- AlB2-type YSi2, uniaxial strain ∥ [0001]: +0.8%: MN12-SX theoretical bandgap 0.00 eV [experimental value: unstrained YSi2 (phase not stated): band gap 0 eV (metallic, no gap)]
- LaIn2HgSi (I4mm): optB86b-vdW theoretical bandgap 0.00 eV
- monoclinic Al2Mo3Nb2Ta (C2): HSE06 hybrid DFT theoretical bandgap 0.00 eV
- orthorhombic ordered GaP0.5Sb0.5 (Pmc2_1): r²SCAN0 theoretical bandgap 1.71 eV
- VRu2Hg (Fm-3m), at 10 GPa: HISS+SOC theoretical bandgap 0.00 eV
- FeMn3Al2 (P4/mmm): HSEsol theoretical bandgap 0.00 eV
- tetragonal AgNiTi (I4mm): HSE12s theoretical bandgap 0.00 eV
- rhombohedral Al2AgNi (R3m): HSE06 hybrid DFT theoretical bandgap 0.00 eV
- Hg2Ag3 (C2/m): HSE06 hybrid DFT theoretical bandgap 0.00 eV
- monoclinic PbGe2Te3 (Cm), +1% biaxial strain parallel to (001): DD-r²SCANH theoretical bandgap 0.84 eV
- tetragonal ZnNiGe (P4/nmm): HSE06 hybrid DFT theoretical bandgap 0.00 eV
- tetragonal Li2NaKSe2 (P4mm), constrained to the KNaLi2S2 lattice: HSE06 hybrid DFT theoretical bandgap 3.48 eV
- tetragonal ordered CdS0.75Se0.25 (I4/mmm): HSE06 hybrid DFT theoretical bandgap 0.84 eV
- CdZn3S2Te2 (R3m): optB86b-vdW theoretical bandgap 0.00 eV
- Cr3Si-type PtV3, uniaxial strain ∥ [110]: -1.5%: HISS theoretical bandgap 0.00 eV [experimental value: unstrained PtV3 (Pm-3n): band gap 0 eV (a metal, no gap)]
- Sr2TiNbO6 (I4/m), +2% uniaxial strain along [110]: BLYP theoretical bandgap 0.00 eV
- hexagonal Ga2C (P6_3/mmc): HSE06 hybrid DFT (remark: doubtful) theoretical bandgap 0.31 eV
- trigonal RaP2O6 (P-31m): DFT (PBEsol) theoretical bandgap 4.42 eV
- tetragonal V2ScLuO8 (I-4m2): HSE06 hybrid DFT theoretical bandgap 4.40 eV
- cubic InBa2PO6 (Fm-3m): DFT-LDA theoretical bandgap 0.83 eV
- tetragonal Cd2Ru (I4/mcm), constrained to the RuSn2 lattice: r2SCAN meta-GGA theoretical bandgap 0.00 eV
- monoclinic Li3H3I2ClBr3 (Cm), +1% biaxial strain parallel to (001): DD-r²SCANH+SOC theoretical bandgap 6.66 eV
- hexagonal GaInZn4O7 (P6_3/mmc), -1.2% biaxial strain parallel to (0001): DFT (PBEsol) theoretical bandgap 0.97 eV [experimental value: GaInZn4O7 (amorphous): optical gap 2.85 eV (298 K, nominal target composition, film Zn content differs, Tauc plot)]
- triclinic BeMgGe2As3P (P1): DD-RSH-CAM theoretical bandgap 1.33 eV